{"compound": "Ni3Cu", "space_group": "Imm2", "method": "DFT (r2SCAN)", "average volume per atom [Å³/atom]": 11}
{"compound": "YAuBi2", "space_group": "P4/nmm", "method": "DFT-PBEsol", "average volume per atom [Å³/atom]": 25}
{"compound": "Sc4Ni6SiGe", "space_group": "P-3m1", "method": "DFT-PBEsol", "average volume per atom [Å³/atom]": 14}
{"compound": "CoIr5Cu2Al6", "space_group": "Pm, No. 6", "method": "DFT (r2SCAN)", "remark": "doubtful", "average volume per atom [Å³/atom]": 14}
{"compound": "La12Ag2AuZn6Al3", "space_group": "C2/m, No. 12", "method": "DFT-PBEsol", "average volume per atom [Å³/atom]": 26}
{"compound": "VP2S6", "space_group": "R3, No. 146", "method": "rVV10", "average volume per atom [Å³/atom]": 21}
{"compound": "RhPCl2", "space_group": "P3m1, No. 156", "method": "vdW-DF2", "average volume per atom [Å³/atom]": 22}
{"compound": "Cu2Al", "space_group": "P-3m1, No. 164", "method": "DFT-PBEsol", "average volume per atom [Å³/atom]": 12}
{"compound": "CsCl-type YAl", "method": "MACE-MPA-0 (machine-learned potential)", "average volume per atom [Å³/atom]": 24}
{"compound": "RhCo4Al5", "space_group": "P4/mmm", "method": "PET-OMat-S (machine-learned potential)", "average volume per atom [Å³/atom]": 12}
{"compound": "BeHgPb2S4", "space_group": "P-42m, No. 111", "method": "DFT-PBEsol", "average volume per atom [Å³/atom]": 26}
{"compound": "CuAg3Al4O8", "space_group": "R-3m, No. 166", "method": "hybrid DFT (HSE06)", "average volume per atom [Å³/atom]": 11}
{"compound": "Li3MgW2Pd18", "space_group": "I4mm", "method": "DFT (r2SCAN)", "average volume per atom [Å³/atom]": 15}
{"compound": "GdFe2B2", "space_group": "I4/mmm, No. 139", "method": "DFT (r2SCAN)", "average volume per atom [Å³/atom]": 13}
{"compound": "SbSeCl", "space_group": "P6_3mc, No. 186", "method": "r2SCAN+D3(BJ)", "average volume per atom [Å³/atom]": 28}
{"compound": "ZrScPd16", "space_group": "C2/m, No. 12", "method": "SOGGA", "average volume per atom [Å³/atom]": 15}
{"compound": "Ca2RhF8", "space_group": "C2/m, No. 12", "method": "DFT (r2SCAN)", "average volume per atom [Å³/atom]": 13}
{"compound": "Ti2Co", "space_group": "I4/mmm", "expt.": "Ti2Co (Fd-3m): volume 12.70 Å³/atom (diffraction)", "method": "MACE-MPA-0 (machine-learned potential)", "average volume per atom [Å³/atom]": 14}
{"compound": "InAl3As3Sb", "space_group": "P3m1, No. 156", "method": "hybrid DFT (HSE06)", "average volume per atom [Å³/atom]": 26}
{"compound": "Fr2BiF6", "space_group": "P-3m1, No. 164", "method": "DFT (r2SCAN)", "average volume per atom [Å³/atom]": 22}
{"compound": "Mg3CdTe4", "space_group": "Pm-3m", "method": "PBEsol+SOC", "average volume per atom [Å³/atom]": 26}
{"compound": "LiAg3Cl4", "space_group": "I-42m, No. 121", "method": "hybrid DFT (HSE06)", "average volume per atom [Å³/atom]": 26}
{"compound": "HfPd6In", "space_group": "P4/mmm, No. 123", "method": "HSE12", "average volume per atom [Å³/atom]": 16}
{"compound": "TaCo2Al5", "space_group": "P2/m, No. 10", "method": "HISS", "average volume per atom [Å³/atom]": 14}
{"compound": "NiIn2", "space_group": "Fddd, No. 70", "method": "r2SCAN+rVV10", "average volume per atom [Å³/atom]": 18}
{"compound": "Fe2RuCo5Ni2", "space_group": "Cm, No. 8", "method": "DFT-PBEsol", "average volume per atom [Å³/atom]": 11}
{"compound": "AlInGa6Te4Se4", "space_group": "P1, No. 1", "method": "MACE-MPA-0+D3(BJ) (machine-learned potential)", "average volume per atom [Å³/atom]": 28}
{"compound": "V2Se3SN6Cl4", "space_group": "P1", "method": "PET-OMat-S+D3(BJ) (machine-learned potential)", "average volume per atom [Å³/atom]": 19}
{"compound": "Cd2Mn3O8", "space_group": "C2/m, No. 12", "expt.": "volume 11.22 Å³/atom (diffraction)", "method": "DFT (r2SCAN)", "remark": "not the ground state", "average volume per atom [Å³/atom]": 11}
{"compound": "InAl3As4", "space_group": "P1, No. 1", "method": "DFT (r2SCAN)", "average volume per atom [Å³/atom]": 24}
{"compound": "GdSbO4", "space_group": "P2/c, No. 13", "method": "DFT-PBEsol", "average volume per atom [Å³/atom]": 13}
{"compound": "BaNiSiGe", "space_group": "Pm, No. 6", "method": "PET-OMat-S (machine-learned potential)", "average volume per atom [Å³/atom]": 21}